First-principles data

Task: estimate the optB88-vdW result for WMo3Te8 (space group Imm2) (+3% biaxial strain in the (010) plane, other dimensions held).
Answer: theoretical direct band gap 0.761 eV

Task: estimate the HSE06 hybrid DFT result for RbTlBa2Br6 (space group R3) (cell parameters taken from KTlBa2Br6).
Answer: theoretical direct band gap 5.240 eV

Q: What does DD-RSH-CAM give for Cd2Zn3S2Te3 (space group R3m) ((0001)-plane biaxial strain: +2.4%, cell clamped out of plane)?
A: The theoretical direct band gap is 1.280 eV.

Q: What does DFT (PBEsol) give for RbScO2 (space group I-42d) (cell parameters taken from RbAlO2)?
A: The theoretical direct band gap is 4.320 eV.

Task: estimate the DD-RSH-CAM result for CsRbTeF6 (space group P3) (-0.5% biaxial strain parallel to (0001)).
Answer: theoretical direct band gap 9.022 eV

Q: What does DFT (PBEsol) give for CdHgZn3Te5 (space group Imm2)?
A: The theoretical direct band gap is 0.553 eV.

Task: estimate the HSE06 hybrid DFT result for SrCuP (space group F-43m).
Answer: theoretical direct band gap 1.364 eV

Q: What does HSE06 hybrid DFT give for MgSn2S3 (space group I4/mmm)?
A: The theoretical direct band gap is 1.131 eV.

Q: What does M06-2X give for SrSnF6 (space group R-3) (on the lattice of BaSnF6)?
A: The theoretical direct band gap is 10.92 eV.

Q: What does HSE06 hybrid DFT give for Al4NSb3 (space group I-42m) (ε_[110] = +4.5%, uniaxial)?
A: The theoretical direct band gap is 0.765 eV, the elastic strain energy is 13.96 meV/atom and the uniaxial stress (+ tensile, − compressive) is 4.246 GPa.

Q: What does HSE06+D3 give for Sr4Cl3FAt4 (space group I-42m)?
A: The theoretical direct band gap is 4.116 eV.

Q: What does DFT-LDA give for Zn4STe3 (space group R3m)?
A: The theoretical direct band gap is 0.513 eV.

Task: estimate the r2SCAN meta-GGA result for SrSc2HfO6 (space group P-3m1).
Answer: theoretical direct band gap 3.705 eV

Q: What does QSGW give for SnFCl (space group P4/nmm)?
A: The theoretical direct band gap is 5.041 eV.

Task: estimate the r²SCAN+D3(BJ)-ATM result for emplectite CuBiS2.
Answer: theoretical direct band gap 0.878 eV
Experiment gives it a band gap of 1.65 eV (approximate value).

Q: What does HSE06 hybrid DFT give for Na3TeF (space group Pm-3m)?
A: The theoretical direct band gap is 3.429 eV.

Q: What does N12-SX give for TiSi4C5 (space group P3m1)?
A: The theoretical direct band gap is 2.304 eV.

Task: estimate the HSE06 hybrid DFT result for ordered Ga0.25Al0.75N (space group P-4m2) ((100)-plane biaxial strain: +2%, cell clamped out of plane).
Answer: theoretical direct band gap 4.325 eV
In the lab, Ga0.25Al0.75N (alloy, wurtzite, P63mc) shows a band gap of 5.25 eV (film, 300 K, deep-UV photoluminescence).

Q: What does HISS give for TeO2 (space group C2) ((100)-plane biaxial strain: +3%, cell clamped out of plane)?
A: The theoretical direct band gap is 5.027 eV.
When unstrained TeO2 (alpha-TeO2 (paratellurite), P41212) is measured, the smallest direct gap is 3.79 eV (powder, diffuse reflectance spectroscopy).

Q: What does GW (G₀W₀@r²SCAN) give for GaGeIO6 (space group P312)?
A: The theoretical direct band gap is 2.983 eV.

Task: estimate the DD-RSH-CAM result for ordered Hg0.25Mg0.75Te (space group Amm2).
Answer: theoretical direct band gap 2.127 eV

Q: What does r2SCAN meta-GGA give for HgTe (space group P3221) (+3.6% shear strain between [11-20] and [0001])?
A: The theoretical direct band gap is 1.084 eV.
Measurements on unstrained HgTe (F-43m) find a band gap of 0 eV (a semimetal, at an unstated temperature).

Q: What does evGW@r²SCAN give for CdSiF6 (space group R-3)?
A: The theoretical direct band gap is 10.92 eV.

Task: estimate the DFT (PBEsol) result for ordered InP0.5As0.5 (space group P3m1) (remark: doubtful: the gap is so narrow that the bands may be crossed or inverted).
Answer: theoretical direct band gap 0.040 eV